First-principles data

formula	space group	system	method	remark	volume per atom [Å3/atom]	measured
Ti	P6/mmm	+0.5% uniaxial strain along [11-20]	PET-OMAD-S (machine-learned potential)	-	16.5	unstrained Ti (P63/mmc): volume 17.66 Å³/atom (diffraction)
monoclinic GeSe<sub>2</sub>O<sub>6</sub>	P2<sub>1</sub>/c, #14	-	r²SCAN	-	14.2	-
monoclinic Zn<sub>6</sub>Cd<sub>2</sub>S<sub>6</sub>TeSe	Pm, #6	+2% biaxial strain in the (100) plane	PET-OMAD-S (machine-learned potential)	-	22.5	-
simple cubic Sb	-	-	SevenNet-0 (machine-learned potential)	-	30.0	volume 31.55 Å³/atom (diffraction)
Mo2S3Se	P3m1	+0.5% uniaxial strain along [1-100]	GFN1-xTB (tight binding)	doubtful: it relaxed to a cell whose proportions differ from the given one's by over 8%	18.5	-
rhombohedral SnGeSSe	R3m, #160	-	LDA	-	22.3	-
TaHf4C2N3	R-3m	+2.4% biaxial strain in the (0001) plane	GGA-PBEsol	-	11.8	-
PbZnO2	R-3m	-	rev-vdW-DF2	-	16.1	-
orthorhombic CoKO<sub>2</sub>	Cmme, #67	-	PET-OMat-S (machine-learned potential)	-	14.9	CoKO2 (P4/nmm): volume 14.36 Å³/atom (diffraction)
tetragonal W<sub>2</sub>Hf<sub>2</sub>SrS<sub>6</sub>	P4/mmm, #123	-	GGA-PBEsol	-	19.3	-
cubic MoLaMgTlO<sub>6</sub>	F-43m, #216	-	GGA-PBE	-	12.9	-
Nb2CrSe4	C2/m	-1% uniaxial strain along [100]	r²SCAN	doubtful	18.8	unstrained Nb2CrSe4 (C2/m): volume 19.17 Å³/atom (diffraction)
orthorhombic VTiNb<sub>2</sub>O<sub>8</sub>	Pmmm, #47	-	MACE-MPA-0 (machine-learned potential)	-	11.6	-
rhombohedral GeSb<sub>2</sub>Te<sub>4</sub>	R-3m, #166	-	MACE-MPA-0 (machine-learned potential)	-	30.4	-
trigonal ZrSe<sub>2</sub>	P-3m1, #164	-	r2SCAN+rVV10	-	25.7	-
cubic SrHF	F-43m, #216	-	LDA	-	15.2	-
trigonal Se	P3221	+1.6% biaxial strain in the (0001) plane	optB88-vdW	-	26.9	unstrained Se (P3221): volume 27.10 Å³/atom (diffraction)
GaNbO4	Cmmm	at 15 GPa	CHGNet 0.3.0 (machine-learned potential)	-	10.6	GaNbO4 (C2) at ambient pressure: volume 12.59 Å³/atom (diffraction)
orthorhombic HgCuAgI<sub>4</sub>	P222, #16	-	GGA-PBEsol	-	32.9	-
orthorhombic SnCa	Cmcm, #63	+2% uniaxial strain along [001]	PET-OMat-S (machine-learned potential)	-	31.1	-
rhombohedral TiGe	R-3m, #166	-	GGA-PBE	-	16.4	-
orthorhombic VScLiO<sub>4</sub>	Imma, #74	-	PBE+U	-	11.4	-
TmTb2CrNi2	Pnma	-	GGA-PBE	-	21.1	-
chalcopyrite ZnGeAs<sub>2</sub>	-	+1.5% biaxial strain in the (001) plane	SevenNet-l3i5 (machine-learned potential)	-	23.8	unstrained ZnGeAs2 (I-42d): volume 22.40 Å³/atom (diffraction)
orthorhombic TaSi<sub>3</sub>C<sub>3</sub>Sn	Pmm2, #25	-	GGA-PBE	-	14.9	-
SrTiO3	P4mm	-	GGA-PBEsol	-	11.9	SrTiO3 (Pm-3m): volume 11.91 Å³/atom (diffraction)
rhombohedral LiAsF<sub>6</sub>	R-3, #148	+1% biaxial strain in the (10-10) plane	GGA-PBE	-	13.0	-
hexagonal GaInSSe	P-6m2, #187	-0.75% biaxial strain in the (0001) plane	PBE+D3(BJ)	-	25.0	-
tetragonal TaSbSe<sub>5</sub>	I4mm, #107	-	PET-OMAD-S (machine-learned potential)	-	44.6	-
cubic Co<sub>2</sub>Mo	Fd-3m, #227	+2.4% biaxial strain in the (001) plane	EAM (force field)	-	13.3	-
GeBi2Ga2Te7	P-3m1	-	rVV10	-	31.7	-
Cu2InGaO4	P-6m2	+0.75% uniaxial strain along [0001]	BLYP+D3(BJ)	-	12.9	-